Computed values

RbSb in P21/c, (100) surface by r²SCAN+rVV10 → surface energy per unit area 0.20 J m⁻²
chalcopyrite copper indium sulfide by DD-r²SCANH with spin-orbit coupling → bandgap difference (lowest direct − fundamental, DD-r2SCANH) 0.00 eV
Hg3ZnTe4 in I-42m by r²SCAN+rVV10 → mass density 7.41 g/cm3, energy relative to competing phases 4 meV per atom, crystal binding energy relative to isolated atoms 1.97 eV per atom
cubic hafnium oxide by PBE0 → DFT-PBE0 energy gap Eg 6.16 eV [experiment: HfO2 (monoclinic, P21/c): band gap 6.0 eV (approximate)]
ThFe3Al2 (10-12) in P6/mmm by r2SCAN meta-GGA → work function 3.64 eV
PrAgOSe in P4/nmm by HSE06 hybrid DFT → mean atomic volume 19.8 A^3/atom
As3O2S3 in I4/mmm by r²SCAN+rVV10 → mean atomic volume 16.0 A^3/atom
Mg2Si5N8 in Pmn21 by r2SCAN meta-GGA → mass density 2.77 g/cm3, energy relative to competing phases 151 meV per atom, crystal binding energy relative to isolated atoms 5.52 eV per atom
Mg8Ga16Si8SbAs31 in Cm by r²SCANh → calculated electronic band gap 1.60 eV
LiInF4 in Pbcn by HSE06 hybrid DFT → formation energy per atom -2.80 eV per atom
LuHfN2 in I41/amd by r2SCAN meta-GGA → mean atomic volume 12.3 A^3/atom
Mg3Pt in P63/mmc by r2SCAN meta-GGA → mean atomic volume 18.9 A^3/atom [experiment: volume 18.87 Å³/atom (diffraction)]